Computed values

r2SCAN run on Ba3Pt2In9 (Immm) finished: interband ε2 at 0.5 eV = 69, interband ε2 at 0.75 eV = 49, interband ε2 at 1 eV = 40, interband ε2 at 1.25 eV = 27, interband ε2 at 1.5 eV = 24, interband ε2 at 2 eV = 20
r2SCAN+rVV10 run on CdInPuBr6 (P-31c, no. 163) finished: in-plane electron effective mass m*ab = 45 m₀
r2SCAN run on NdPdGe2 (Cmcm, no. 63) finished: partial DOS of Nd 5d states at EF per eV and Nd atom = 0.45, partial DOS of Pd 4d states at EF per eV and Pd atom = 0.22, partial DOS of Ge 4s states at EF per eV and Ge atom = 0.048, partial DOS of Ge 4p states at EF per eV and Ge atom = 0.25
r2SCAN run on Ti2VAuC (P4/mmm) finished: density of states at the Fermi energy = 0.47 per eV per atom
r2SCAN run on ScNiRuGa (F-43m) finished: interband ε2 at 0.5 eV = 73, interband ε2 at 0.75 eV = 65, interband ε2 at 1 eV = 45, interband ε2 at 1.25 eV = 30, interband ε2 at 1.5 eV = 19, interband ε2 at 2 eV = 14
r2SCAN+rVV10 run on CsH2SI (Pmma, no. 51) finished: distance between the nearest hydrogen and sulfur atoms = 1.36 Å, distance between the nearest hydrogen and iodine atoms = 2.73 Å, distance between the nearest cesium and sulfur atoms = 3.70 Å
r2SCAN+rVV10 run on Na5BaCl7 (Cmcm) finished: volume = 24 Å³/atom
r2SCAN run on Hf3Fe8Zn (R3m) finished: μ0M = 1.07 T, spin polarization at the Fermi level = -38 %
HSE06 run on Ag6GeO4(SO4) (I4_1/amd, no. 141) finished: theoretical VBM–CBM gap = 0.8 eV
GW (G0W0 from r2SCAN) run on La2MoO6 (I-42m) finished: theoretical VBM–CBM gap = 5.8 eV; vs measured: band gap 3.65 eV (powder, absorption edge from reflection spectrum)
r2SCAN+rVV10 run on RbNaInI6 (P1, no. 1) finished: occupation n_4p per Rb atom = 6.0, occupied Rb 4p band center relative to the Fermi level = -11.32 eV, occupation n_5s per In atom = 1.1, occupied In 5s band center relative to the Fermi level = -7.25 eV, occupation n_5p per In atom = 1.7, occupation n_5p per I atom = 5.3
r2SCAN+rVV10 shifted to the HSE06 gap run on BaGe2S5 (Fd-3m, no. 227) finished: RI (long-wavelength limit) = 2.24, high-frequency dielectric constant ε∞ = 5.00, n(589 nm) = 2.33, Abbe number = 18, direct absorption edge (α = 1 μm⁻¹) = 3.58 eV, theoretical optical absorption onset relative to Eg = 0.22 eV
r2SCAN+U+rVV10 run on Cu2AsCl6 (C2/c, no. 15) finished: theoretical band gap of the insulating spin channel = 3.33 eV
r2SCAN shifted to the HSE06 gap run on CuGeF6 (P21/c) finished: direct absorption edge (α = 1 μm⁻¹) = 4.71 eV, theoretical optical absorption onset relative to Eg = 0.10 eV, direct absorption edge (α = 10 μm⁻¹) = 4.79 eV, absorption coefficient at 589 nm from direct transitions = 0.00 per μm, ideal PCE at 0.5 μm absorber thickness (direct transitions only) = 0.0 %
r2SCAN run on Ca2Ni3PdSb4 (P-4m2, no. 115) finished: density of states at the Fermi energy = 0.51 per eV per atom
r2SCAN run on Hf2CuZn16 (R3m, no. 160) finished: interband ε2 at 3 eV = 24, interband ε2 at 5 eV = 7.4